Computed values

AlAsHNa (space group P6_3mc)
functional: r2SCAN
volume: 19 Å³/atom

As2Ta (space group P6_422)
functional: PBEsol
formation energy: -0.2 eV/atom

theta-TaN (space group P-6m2)
functional: HSE06
density of states within about 0.2 eV of the Fermi level: 0.021 states/eV per atom

PbZn2SeTe2 (space group Cm)
functional: MACE-MPA-0 (machine-learned potential)
remark: without LO-TO splitting
highest zone-center phonon: 191 cm-1

L10 FePt, +3% strain along the [100] axis, no transverse cell relaxation
functional: HSE12s
magnetic moment: 1.9 μB/atom
lab value: unstrained FePt (P4/mmm): net moment 1.7 μB/atom

rock-salt HfN (space group Fm-3m)
functional: OFR2
density of states within about 0.2 eV of the Fermi level: 0.301 states/eV per atom
mean Fermi velocity: 10.96 10⁵ m/s

Br6Ra2Sr (space group P-62m)
functional: PBEsol
static dielectric constant: 10

WAlS4 (space group Cmmm), +3.6% shear strain between [100] and [001]
functional: r2SCAN
remark: without LO-TO splitting
highest zone-center phonon: 452 cm-1

Au
functional: HISS
volume: 18 Å³/atom
lab value: volume 16.88 Å³/atom (293 K, diffraction)

F6InNi (space group R-3), -1.5% [0001] uniaxial strain
functional: HSE06
remark: doubtful: the run may have ended in a false, metastable or unconverged electronic or spin state
computed band gap: 2.0 eV

Cr3FeMo2 (space group R-3m), -1.5% [11-20] uniaxial strain
functional: HSE06
density of states within about 0.2 eV of the Fermi level: 0.703 states/eV per atom
energy relative to the unstrained cell: 2.105 meV/atom
uniaxial stress, positive in tension: -3.696 GPa

Ga2N2TaTi3 (space group P3m1)
functional: HSE06
elastic constant C33: 330.9 GPa
elastic constant C44: 134.9 GPa
Poisson's ratio (Hill average): 0.242
longitudinal speed of sound in a polycrystal: 6.652 km/s
transverse speed of sound in a polycrystal: 3.881 km/s
elastic Debye temperature: 545.1 K

Al2BaSe2Te2 (space group Cccm), -2% [100] uniaxial strain
functional: r2SCAN
computed band gap: 2.6 eV

AlB2N3 (space group I-4m2), under 3 GPa pressure
functional: PBE0-1/3
computed smallest direct gap: 6.513 eV

antifluorite CMg2
functional: r2SCAN+D4
remark: without LO-TO splitting
highest zone-center phonon: 420 cm-1

AgCd2InS2Se2 (space group Fmm2)
functional: HSE12
computed band gap: 1.8 eV

Au2SbSc (space group P4/mmm)
functional: PBEsol
remark: doubtful
mean distance to the nearest neighbour: 2.934 Å

YC6 (space group R-3m)
functional: r2SCAN
formation energy: -0.1 eV/atom

CaCu2Zr (space group P4/mmm), same cell size and shape as CaZrIr2
functional: MS0
density of states within about 0.2 eV of the Fermi level: 0.842 states/eV per atom

CdLa2Si (space group Pmmm)
functional: PBEsol
volume: 26 Å³/atom

HfCuGe (space group P-6m2)
functional: r2SCAN+rVV10+SOC
formation energy: -0.5 eV/atom

InPd (space group P6_3/mmc)
functional: r2SCAN-L
volume: 21 Å³/atom

Ca2LaNbO6 (space group R3), +2% biaxial strain in the (0001) plane, other dimensions held
functional: GAM
mean electronic relative permittivity: 4.426
long-wavelength refractive index (mean over directions): 2.104
birefringence (extraordinary less ordinary index): -0.068

MgRh4Zn3Zr4 (space group I4mm), -1.6% [001] uniaxial strain
functional: HSE12s
volume: 17 Å³/atom